Computed values

When FeNiSb (P-62m) is calculated with PBEsol (remark: not the ground state), the volume is 14.5 Å³/atom.

In the lab, Rb2SnAs2 (Ibam) shows a volume of 36.15 Å³/atom (diffraction). We ran PBEsol on Rb2SnAs2 (Ibam) and found that its volume is 35.8 Å³/atom.

In experiments on unstrained NbAs (I41md), the volume is 17.39 Å³/atom (diffraction). When NbAs (niobium arsenide) (I41md) (biaxially strained by -1% in the (110) plane) is calculated with PBEsol, the volume is 16.9 Å³/atom.

When CaCoS2O8 (C2/m) is calculated with HSE06, the volume is 12.6 Å³/atom.

When Li3SbSe3S (Cm) is calculated with PET-OMat-S+D3(BJ) (machine-learned potential), the volume is 23.2 Å³/atom.

We ran r2SCAN on CoAl2 (Fm-3m) and found that its volume is 14.7 Å³/atom.

When AgAlSn (F-43m) is calculated with optPBE-vdW, the volume is 23.0 Å³/atom.

We ran r2SCAN on Mg2IrCu3 (R-3m) and found that its volume is 14.5 Å³/atom.